## SnOS in P2$_1$3
r2SCAN results
V/N: 16 A^3/atom

## Fe$_2$Co$_4$SbSi in R$\bar{3}$m
MACE-MPA-0 (machine-learned potential) results
V/N: 12 A^3/atom

## BaGe in Cmcm, +2% uniaxial strain along [100]
PET-MAD-S 1.6 (machine-learned potential) results
V/N: 33 A^3/atom
observed: unstrained BaGe (Cmcm): volume 32.45 Å³/atom (diffraction)

## Mn2FeGe in Ama2
SevenNet-0 (machine-learned potential) results
V/N: 12 A^3/atom

## Rb2Sr2Cl3I3 in Pmmm
PET-OMat-S (machine-learned potential) results
V/N: 46 A^3/atom

## ZrTa4W3C8 in R3m
PBEsol results
V/N: 11 A^3/atom

## LaScAl$_2$O$_6$ in I$\bar{4}$2m
PBEsol results
V/N: 10 A^3/atom

## MnTe in Cmcm, +3% biaxial strain in the (001) plane
CHGNet 0.3.0 (machine-learned potential) results
remark: doubtful
V/N: 23 A^3/atom
observed: unstrained MnTe (P63/mmc): volume 25.70 Å³/atom (300 K, diffraction)

## ordered PbZr$_{0.5}$Ti$_{0.5}$O$_3$ in I4mm, -2.4% biaxial strain in the (001) plane
PBEsol results
V/N: 13 A^3/atom

## Cd2Ta2O7 in Fd-3m, +3% uniaxial strain along [110]
MACE-MPA-0 (machine-learned potential) results
V/N: 13 A^3/atom
observed: unstrained Cd2Ta2O7 (Fd-3m): volume 12.71 Å³/atom (diffraction)

## ordered Sn$_{0.75}$Si$_{0.25}$ in R3m
GFN1-xTB (tight binding) results
V/N: 31 A^3/atom

## ZnSeO$_4$ in P2/c
CHGNet 0.3.0 (machine-learned potential) results
V/N: 11 A^3/atom